Simulation summary

## thiospinel magnesium thiochromite, lattice parameters set to CdCr₂S₄ values
DFT-r2SCAN results
remark: without LO-TO splitting
highest phonon wavenumber at q = 0 (without LO–TO splitting): 367 cm-1

## In2ScAlN4 [R3m]
PET-OMat-S (machine-learned potential) results
E_f: -0.58 eV/atom

## magnesium cadmium zinc oxide (Mg₂CdZnO₄) [P4/mmm, tetragonal]
DFT-PBEsol results
lattice constant a: 4.400 angstrom
lattice parameter c: 4.402 angstrom
D_calc: 5.658 g/cm3
mean NN distance: 2.200 angstrom
d_min(Mg–first shell): 2.200 angstrom
maximum distance from Mg to its first-shell neighbors: 2.201 angstrom

## La2ScTiO6 [P4/mmm]
DFT-r2SCAN results
density of electronic states g(E) within roughly 0.2 eV on either side of the Fermi level: 0.408 states/eV per atom

## SnGeO4 [Cmmm]
DFT-PBEsol results
volume: 10.8 Å^3/atom

## iron nickel phosphide (Fe₃Ni₃P₂) [C2, monoclinic]
DFT-PBE results
E_f: -0.40 eV/atom

## Ga₂Al₂GeO₈ [C2/m, monoclinic], under uniaxial strain of +1% in the [010] direction, other dimensions fixed
r2SCAN+rVV10 results
computed lowest direct band-gap energy E_dir: 3.599 eV

## manganese telluride [P6₃/mmc, hexagonal]
DFT-r2SCAN results
computed band gap: 0.82 eV
experimental value: band gap 1.3 eV (roughly, an indirect gap, at liquid-helium temperature, on a bulk sample)

## cubic barium zirconate, +2.4% axial strain in the [111] direction
DFT (LDA) results
E_strain: 5.567 meV atom⁻¹
stress along the uniaxial loading direction (positive for tension): 5.310 GPa

## titanium tungsten oxide (TiWO₅) [I4mm, tetragonal]
DFT-PBEsol results
E_f: -2.44 eV/atom

## magnesium zinc oxide (MgZnO₂) [Cmmm, orthorhombic]
rigid-ion Morse (force field) results
volume: 12.4 Å^3/atom

## lead vanadium oxide (PbVO₃) [P4mm, tetragonal], under biaxial strain of +0.75% in the (001) plane
DFT-r2SCAN results
remark: doubtful
mh* (harmonic average over directions): 7.122 m0

## Si2CN4 [Aea2], -1% biaxial strain in the (001) plane
GFN1-xTB (tight binding) results
mh* (harmonic average over directions): 2.736 m0
E_strain: 2.875 meV atom⁻¹
direction-averaged in-plane stress σip (positive for tension): -3.221 GPa

## CuAu-ordered GaInSb2 [P-4m2]
SevenNet-0+D3(BJ) (machine-learned potential) results
remark: without LO-TO splitting
highest phonon wavenumber at q = 0 (without LO–TO splitting): 184 cm-1

## gamma-cobalt orthosilicate, ferromagnetic
SCAN results
magnetic moment: 0.86 μB/atom

## lead hafnium tin oxide (Pb₃HfSn₂O₉) [P4/mmm, tetragonal], external pressure of 10 GPa
PET-OMat-S (machine-learned potential) results
volume: 13.4 Å^3/atom

## W₂Se₃S [Cm, monoclinic], under biaxial strain of +0.8% in the (001) plane
r2SCAN+rVV10 results
volume: 20.4 Å^3/atom

## IrCu intermetallic [P6̄m2, hexagonal]
BLYP results
density of electronic states g(E) within roughly 0.2 eV on either side of the Fermi level: 1.298 states/eV per atom
Fermi-surface average of vF: 2.845 10⁵ m/s

## cobalt lanthanum tantalum nitride (Co₂LaTaN₄) [I4̄m2, tetragonal], external pressure of 6 GPa
WC results
volume: 12.1 Å^3/atom

## neodymium cuprate [I4/mmm, tetragonal], +1.5% axial strain in the [001] direction
MACE-MPA-0 (machine-learned potential) results
E_strain: 1.765 meV atom⁻¹
stress along the uniaxial loading direction (positive for tension): 2.680 GPa

## beta-gallium selenide [P6₃/mmc, hexagonal], shear strain of +3.38% between the [11̄00] and [0001] directions
PBE+D3(BJ) results
electron effective mass m*: 0.11 m0
experimental value: unstrained GaSe (hexagonal, P63/mmc): electron mass 0.5 m_e (in the basal plane)

## InGaSeTe [P-3m1], +1% biaxial strain in the (0001) plane
PBE+D3(BJ) results
lowest zone-center optical phonon frequency (negative if imaginary): 17.92 cm-1

## Ru2Pt [R32]
optB86b-vdW results
density of electronic states g(E) within roughly 0.2 eV on either side of the Fermi level: 1.073 states/eV per atom

## tantalum niobium tungsten selenide (Ta₂NbWSe₈) [P2/m, monoclinic]
DFT-PBE results
Se-site bond length averaged over the 3 nearest neighbours: 2.575 angstrom